Computed values

According to r2SCAN meta-GGA, 4H hexagonal Ag has a length of lattice vector a of 2.910 Å and a unit cell dimension c of 9.448 Å. As measured, it has a = 2.886, c = 10 Å (diffraction).

At the DFT (PBEsol) level, a (001) slab of Y5InTe4 (about 9 Å thick, orientation given in the ordered crystal's axes, with thallium in place of the outermost indium) shows a D(E) averaged from about 0.2 eV below to about 0.2 eV above EF of 0.433 states/eV per atom.

According to PET-OMat-S (machine-learned potential), Sc2RuNi [P4/mmm] has a minimum optical phonon frequency ω_min at the Γ point (imaginary modes negative) of 139.5 cm^-1.

According to DFT (PBEsol), Pb2CdSeTe2 [P3m1] has an isotropic shear modulus μ (Hill approximation) of 19.39 GPa, a modulus of elasticity (Hill average) of 51.67 GPa, an elastic tensor component C11 of 74.20 GPa, an elastic tensor component C12 of 38.68 GPa and an elastic tensor component C13 of 41.35 GPa.